First-principles data

Compound  Space group  Case  Method  Remark  Result  lab value
α-cristobalite SiO2  P41212  (101) surface, 8.2 Å film  WC  -  electron affinity 2.83 eV  SiO2 (phase not stated): electron affinity = 0.9 eV
ScBN2  P3m1  (11-20) surface, 9.1 Å film  GLLB-SC  -  theoretical smallest direct gap 3.318 eV  -
Mo2Se3Te  P3m1  neutral Se vacancy (site 1 of 3), 24-atom cell, from the pure elements  r2SCAN+rVV10  -  defect formation energy 3.44 eV  -
LaAuCu4  F-43m  -  LDA  -  density of states within about 0.4 eV of the Fermi level 0.463 states/eV per atom  -
HfZr2Ag  P4/mmm  -  SevenNet-0 (machine-learned potential)  doubtful: it relaxed to a cell whose proportions differ from the given one's by over 8%  energy of formation -0.08 eV per atom  -
Au1 Ir2 Mg3 Y3  No. 189  (10-10) surface, 6.4 Å slab  HSE06  doubtful: it includes the strain energy of another functional's geometry  surface energy 1.26 J/m²  -
Al10 Co3 Ni1 Ti2  No. 38  -  EAM (force field)  doubtful: it relaxed to a cell whose proportions differ from the given one's by over 8%  transverse speed of sound in a polycrystal 2.950 km/s; elastic Debye temperature 394.3 K  -
La2 Sn2 Sr1  No. 127  (100) surface, 13.5 Å slab  r²SCAN  -  density of states within about 0.2 eV of the Fermi level 0.626 states/eV per atom  -
MgY3Rh8  Cm  neutral Rh-on-Y antisite (next to 3 Mg, 12 Rh and 1 Y), 36-atom cell  PBEsol  -  density of states within about 0.4 eV of the Fermi level 0.897 states/eV per atom  -
β-V2O5  -  Sc replacing vanadium (4-fold site), substituted fraction x = 1/8  rVV10  -  net spin moment of the cell 2 μB; largest spin moment on one atom 0.474 μB  -
Bi1 Ga1 O3  No. 148  -  r²SCAN  doubtful  lattice constant c 20.39 Å  -
Bi1 O4 Ta1  No. 2  Pt replacing Bi (site 2 of 2), substituted fraction x = 1/4  DD-RSH-CAM  doubtful  theoretical widest gap near the Fermi level 2.614 eV  undoped Bi1 O4 Ta1 (P-1): band gap = 3.06 eV (powder, UV-vis diffuse reflectance)
Cr1 Ga1 Ir1 Ru1  -  slab cut parallel to the (110) plane, approx. thickness 10 Å, Mo instead of the outermost Cr  HSE06  -  work function 4.94 eV  -
Al1 Cu1 Ga1  No. 129  (100) surface, 16.3 Å slab  r2SCAN+D3(BJ)  -  density of states within about 0.2 eV of the Fermi level 0.313 states/eV per atom  -
NbIr  Pmma  Ta substituting for Nb (site 1 of 2), 1 in 12  HSE06  -  substitution energy -0.16 eV  -
In1 P1 S1 Zn1  No. 160  Ga replacing Zn, substituted fraction x = 1/7  PBEsol  -  substitution energy 1.07 eV  -
Ag1 Ba1 Ga3  No. 107  (100) surface, 9.0 Å slab  BEEF-vdW  -  work function 3.56 eV  -
Cu2Sb-type MnAlGe  No. 129  Si replacing Mn, dopant: Si, 12.5%  PBEsol  -  density of states within about 0.4 eV of the Fermi level 0.535 states/eV per atom; spin polarisation near the Fermi level -28.43 %; net spin moment of the cell 10.53 μB; largest spin moment on one atom 1.982 μB  -
Bi1 O2 Sm2  No. 139  (101) surface, 11.3 Å slab  PBEsol  -  mean distance to the nearest neighbour 2.431 Å; distance between the film's outermost nuclei 10.05 Å; shortest distance between two atoms 2.154 Å  -
ordered In0.5Al0.5Sb  No. 115  (100) surface, 20.2 Å slab  PBEsol  -  electron affinity 4.06 eV  -
Ca1 N4 O8 Ta4 Zn3  No. 111  -  MACE-MPA-0+D3(BJ) (machine-learned potential)  -  energy of formation -1.76 eV per atom  -
Nb1 Sc1 Si1  No. 129  (001) surface, 14.6 Å slab  r²SCAN  -  work function 2.71 eV  -
Ni4 Sc2 Si4 Zr1  No. 71  -  LDA  -  density of states within about 0.4 eV of the Fermi level 0.533 states/eV per atom  -
Al1 La6 Sb2  -  slab cut parallel to the (10-10) plane, film thickness ~7 Å, plane indexed on the ordered lattice  BLYP  -  work function 1.76 eV  -
S4 Sn1 V1  No. 74  -  r²SCAN  -  density of states within about 0.4 eV of the Fermi level 0.440 states/eV per atom; spin polarisation near the Fermi level 77.41 %; largest spin moment on one atom 1.239 μB  -
Co3 Ni1 Pd1  No. 160  -  PBEsol  -  lattice constant a 2.542 Å; lattice constant c 30.61 Å; density 9.942 g/cm³; mean distance to the nearest neighbour 2.450 Å; shortest distance between two atoms 2.424 Å  -
ordered CdSn0.25Ge0.75As2  No. 5  -  Hartree-Fock  doubtful: it includes the strain energy of another functional's geometry  energy of mixing from CdSnAs2 and CdGeAs2 in the I-42d structure 6.043 meV/atom  -
Ag1 Zn2 Zr1  No. 123  Na replacing Zr, substituted fraction x = 1/8  MACE-MPA-0 (machine-learned potential)  doubtful: it relaxed to a cell whose proportions differ from the given one's by over 8%  substitution energy 1.46 eV  -
Ag1 Au1 Ba1 Mg1  No. 160  -  r2SCAN+SOC  -  density of states within about 0.2 eV of the Fermi level 0.493 states/eV per atom; mean Fermi velocity 5.953 10⁵ m/s  -
As1 Pt1 Sb1  No. 14  (100) surface, 12.5 Å slab  HSE06  -  theoretical band gap 0.00 eV  -
Ni8N  Fm-3m  (111) surface, 4.1 Å film  r²SCAN  -  mean distance to the nearest neighbour 1.983 Å; distance between the film's outermost nuclei 2.070 Å; shortest distance between two atoms 1.837 Å  -
Ag1 Cl7 Rb2  No. 12  (010) surface, 13.7 Å slab  HSE06  -  electron affinity 5.99 eV  -